Ca2ScTaO6 [Fm-3m] | MS-PBEl | V/N 13.2 A^3/atom
GaFeSc2C [P4/mmm] | HISS | V/N 14.6 A^3/atom
Pt5Ni3Si4 [C2] | DFT-r2SCAN | V/N 14.3 A^3/atom
ordered Hg0.5Cd0.5S0.5Te0.25Se0.25 [P4/mmm] | DFT-r2SCAN | V/N 23.4 A^3/atom
AuAgZr6 [Pm-3] | DFT-r2SCAN | V/N 21.1 A^3/atom
LaB6 [Pm-3m] | HISS | V/N 10.1 A^3/atom [expt.: volume 10.26 Å³/atom (diffraction)]
ordered CaAl1.5Ga2.5 [Amm2] | PET-OMAD-S (machine-learned potential) | V/N 20.1 A^3/atom
MnFePt2Ni4 [Pmm2], -1.6% biaxial strain in the (001) plane | DFT-PBEsol | V/N 11.9 A^3/atom
PdPtNi4Mn2 [Pmmm], +2.25% (001) biaxial strain | HISS | V/N 14.1 A^3/atom
Ba2CdS3 [Pnma] | MACE-MPA-0 (machine-learned potential) | V/N 29.1 A^3/atom [expt.: volume 27.77 Å³/atom (diffraction)]
AlAgS2 [Pna21], uniaxial strain ε = +1.5% along [001] | PET-OMAD-S+D3(BJ) (machine-learned potential) | V/N 20.2 A^3/atom [expt.: unstrained AlAgS2 (P3m1): volume 18.14 Å³/atom (diffraction)]
CaAg2SiSSe3 [Cm] | DFT-r2SCAN | V/N 25.4 A^3/atom
CuZn2Y2 [C2/m] | DFT-HSE06 | V/N 21.1 A^3/atom
NiPt6Co2Fe3 [Amm2] | DFT-PBEsol | V/N 13.2 A^3/atom
AuAgSr4O6 [Cmcm], pressure: 20 GPa | PET-OMAD-S (machine-learned potential) | V/N 13.0 A^3/atom
PdSe2 [C2/c] | rVV10 | V/N 21.5 A^3/atom [expt.: PdSe2 (Pbca): volume 21.20 Å³/atom (diffraction)]
Nb2Mn [I4/mmm] | PET-OMat-S (machine-learned potential) | V/N 15.9 A^3/atom
Nb2TaSi6 [C222] | DFT-PBEsol | V/N 14.4 A^3/atom
MoNbSe4 [P-3m1], uniaxial strain ε = -3% along [11-20] | rev-vdW-DF2 | V/N 20.8 A^3/atom
LaZnSi2 [P21/m], -0.75% uniaxial strain along [100] | DFT-PBEsol | V/N 19.3 A^3/atom
SnTe2 [P63mc] | rev-vdW-DF2 | V/N 31.4 A^3/atom
Ta3TiSSe7 [Pm] | optB88-vdW | V/N 22.4 A^3/atom
PS3F [Pc] | r²SCAN+D3(BJ) | V/N 22.3 A^3/atom
SnZnBeGeP4 [C2] | DFT-HSE06 | V/N 19.9 A^3/atom